Computed values

compound  symmetry  system  theory  remark  result  measured
Pb2TiSnO6  P4/mmm  -  DFT (PBEsol)  -  directionally averaged hole effective mass (harmonic mean) 0.468 m_0  -
Al2AsSb  R3m  +2% [11-20] uniaxial strain  DFT (PBE)  without LO-TO splitting  highest Γ-point phonon frequency 344 cm⁻¹  -
AlTa8TiC6  P-6m2  +2.4% biaxial strain parallel to (0001), zero out-of-plane strain  DFT (PBEsol)  -  density of electronic states g(E) within roughly 0.4 eV on either side of the Fermi level 0.480 states/eV per atom; spin polarization ratio near the Fermi energy 2.59 %; largest local spin magnetic moment μ_spin 0.193 μ_B; strain-induced change in total energy 26.94 meV per atom; mean in-plane stress (negative in compression) 13.39 GPa  -
ZnBe3O4  I-42m  -  DFT (PBEsol)  -  total (electronic + ionic) dielectric constant 8.1  -
Ti2BiKO6  Amm2  -  RPBE  doubtful: it includes the strain energy of another functional's geometry  formation enthalpy -2.25 eV atom⁻¹  -
Cr2As  P4/nmm  +1% biaxial strain in the (001) plane  DFT (PBEsol)  doubtful  density of electronic states g(E) within roughly 0.4 eV on either side of the Fermi level 0.909 states/eV per atom; largest local spin magnetic moment μ_spin 1.737 μ_B  unstrained Cr2As (Cu2Sb type, P4/nmm): ordered moment 0.4 μB (for Cr, site M(I))
CuBr2  -  sheet  DFT (PBEsol)  -  WF 6.12 eV  -
AlSc2Sb3  P-6m2  -  vdW-DF-cx  -  formation enthalpy -0.55 eV atom⁻¹  -
Ti2Sn2WSe10  -  sheet  DFT (PBE)  -  density of electronic states g(E) within roughly 0.2 eV on either side of the Fermi level 0.401 states/eV per atom  -
ReTaS2Se2  P-6m2  -  DFT-LDA  -  formation enthalpy -0.65 eV atom⁻¹  -
Al2Mo  I4/mmm  -  DFT (PBEsol)  -  unit-cell edge length a 3.214 Å; c-axis length 8.745 Å; ρ 5.511 g/cc; avg. NN distance rNN 2.669 Å  -
CdCu6Cl8  Fm-3m  -  WC  -  computed energy band gap 0.15 eV  -
Zr2CaBaO6  P4/mmm  -  DFT (PBEsol)  -  formation enthalpy -3.31 eV atom⁻¹  -
MoSeTe  R3m  -  DFT-LDA  -  directionally averaged hole effective mass (harmonic mean) 1.044 m_0; Voigt–Reuss–Hill shear modulus 34.77 GPa; Hill Young's modulus EH 84.59 GPa; single-crystal elastic constant C11 163.7 GPa; single-crystal elastic constant C12 41.49 GPa  -
SnO2  R32  -  PBE0@PBE  -  computed energy band gap 4.46 eV  SnO2 (rutile, P42/mnm): band gap 3.8 eV (powder, UV-vis-NIR diffuse reflectance)
ZnCd5S2Se4  P3m1  -  Stillinger-Weber (force field)  -  single-crystal elastic constant C44 29.43 GPa; Poisson's ratio (Hill) 0.258; vL (polycrystal) 4.369 km s⁻¹; shear sound speed (polycrystalline) 2.494 km s⁻¹; Debye temperature derived from elastic moduli 279.2 K  -